PET-OMat-S (machine-learned potential) run on Na4IrO4 [I4/m] finished: cell volume per atom = 13.9 Å^3/atom
DFT-PBEsol run on HfSnO4 [P21/c], (010)-oriented surface, 9.6 Å thick film finished: E_surf = 1.38 J m-2
PBEsol0 run on GaAl6BP8 [P-42m] finished: theoretical maximum gap around the Fermi energy = 2.701 eV, theoretical highest occupied to lowest unoccupied eigenvalue gap = 2.701 eV
DFT-PBE run on V3Ga [Cmmm], (010) surface, 6.2 Å film finished: electronic density of states near the Fermi level (within about 0.2 eV) = 1.221 states/eV per atom
DFT-PBE run on c-Si, (001)-oriented surface, H-capped slab of thickness 10.9 Å finished: CBM depth below vacuum = 3.78 eV
DFT-r2SCAN run on Nb2VCN2 [I4/mmm], (110)-oriented surface, 4.3 Å thick film finished: mean nearest-neighbor separation = 2.101 Å, geometric slab thickness excluding atomic radii = 2.534 Å, minimum nearest-neighbour distance = 2.077 Å
PET-OMat-S (machine-learned potential) run on CsBr [I4/mmm], substitutional Te impurity at the Br site, (001)-oriented, in-plane biaxial strain of -1.5%, 1 of 16 sites doped finished: ΔE_sub = 2.95 eV
PW91 run on AgReO4 scheelite, (001)-oriented surface, 11.6 Å thick film finished: E_vac − E_VBM = 7.41 eV
r2SCAN+D3(BJ)-ATM run on Si2GeN4 [Imma] finished: cell volume per atom = 8.7 Å^3/atom
DFT-PBE run on Hf3ZrS8, 2D sheet finished: formation enthalpy = -1.59 eV/atom
SevenNet-0 (machine-learned potential) run on Ta2WMo [Immm], (010) surface, 4.6 Å film finished: E_surf = 2.65 J m-2
DFT-PBE run on PbSn4SeTe4 [I4mm], (110)-oriented surface, 12.8 Å thick film finished: mean nearest-neighbor separation = 2.967 Å, geometric slab thickness excluding atomic radii = 9.936 Å, minimum nearest-neighbour distance = 2.747 Å
DFT-HSE06 run on P2Se3 [P21/c] finished: theoretical band gap Eg = 2.15 eV
DFT-PBEsol run on Pt2GeSi, (100) film, about 10 Å thick ({110} on the underlying tetragonal axes) (remark: doubtful) finished: WF = 4.91 eV
r2SCAN+D3(BJ) run on Zr2SSe3 [Cm], 2D sheet, thickness of 2 layers (remark: doubtful) finished: CBM depth below vacuum = 5.20 eV
DFT-PBE run on ilmenite ZnSnO3, neutral vacancy on the Zn sublattice, pure-element reservoirs, 40-atom supercell finished: ΔEf = 5.94 eV
DFT (LDA) run on zinc-blende GaSb [F-43m], (110)-oriented surface, 8.6 Å thick film finished: E_vac − E_VBM = 4.70 eV [experiment: ionisation energy = 4.76 eV (single crystal, (110) face, photoelectric threshold)]
DFT-PBEsol run on W2GeSi3 [Amm2], (010)-oriented surface, 9.1 Å thick film finished: electronic density of states near the Fermi level (within about 0.2 eV) = 0.521 states/eV per atom
vdW-DF2 run on Zn4GeSiO8 [I-4], neutral Ge-on-Zn antisite, 28-atom cell finished: theoretical maximum gap around the Fermi energy = 1.553 eV, theoretical highest occupied to lowest unoccupied eigenvalue gap = 1.553 eV
DFT-PBE run on hexagonal WSi2 [P6222] finished: a = 4.615 Å, lattice parameter c = 6.646 Å [experiment: a = 4.614, c = 6.414 Å (CrSi2 type, hexagonal, 300 K)]
PBE0@PBE run on Mg3P2 [Pn-3m], (111)-oriented surface, 10.4 Å thick film finished: theoretical lowest direct band-gap energy E_dir = 2.752 eV [experiment: bulk Mg3P2 (Ia-3): band gap = 1.6 eV (approximate value)]
optB88-vdW run on Nb2SiC [P4/mmm], (110)-oriented surface, 9.7 Å thick film finished: WF = 4.85 eV
RPBE run on HfZr3O8 [Pmm2], substitutional Ti impurity at the Zr site (site 2 of 2), 1/6 substitution (remark: doubtful: it includes the strain energy of another functional's geometry) finished: ΔE_sub = 1.22 eV
DFT-HSE06 run on rock-salt NaBr [Fm-3m], (110)-oriented surface, 4.2 Å thick film finished: theoretical band gap Eg = 5.03 eV [experiment: bulk NaBr (NaCl structure, Fm-3m): band gap = 7.5 eV (approximate value)]
DFT (LDA) run on WMoN2 [P3m1], substitutional Ti impurity at the W site (site 2 of 2), 1/8 substitution finished: electronic density of states near the Fermi level (within about 0.4 eV) = 0.422 states/eV per atom
DFT-PBE run on CdAl5 [P2/m], (001)-oriented surface, 21.6 Å thick film finished: electronic density of states near the Fermi level (within about 0.2 eV) = 0.439 states/eV per atom
DFT (LDA) run on Ge2STe [Cm], (010) surface, 9.9 Å film (remark: doubtful: it includes the strain energy of another functional's geometry) finished: E_surf = 0.45 J m-2
PET-OMAD-S (machine-learned potential) run on In3As2Sb [Imm2], (100)-oriented surface, 8.9 Å thick film finished: E_surf = 0.47 J m-2
r2SCAN+D3(BJ) run on cubic InN, (110)-oriented surface, 5.3 Å thick film finished: E_vac − E_VBM = 5.32 eV
DFT-PBE run on AgCu3As4S4 [Pm] finished: electronic density of states near the Fermi level (within about 0.4 eV) = 0.098 states/eV per atom
DFT-HSE06 run on K2PdC2 [P-3m1], neutral vacancy on the C sublattice, 30 atoms per supercell (remark: doubtful) finished: theoretical maximum gap around the Fermi energy = 1.399 eV [experiment: K2PdC2 (P-3m1): optical gap = 2.55 eV (at the absorption edge's inflection point, at an unstated temperature, by diffuse reflectance, on a powder)]
DFT-r2SCAN run on rock-salt RbH [Fm-3m], neutral vacancy on the Rb sublattice, 32 atoms per supercell finished: mean outward NN displacement Δr around the defect = 0.209 Å, maximum host-atom displacement Δr_max = 0.209 Å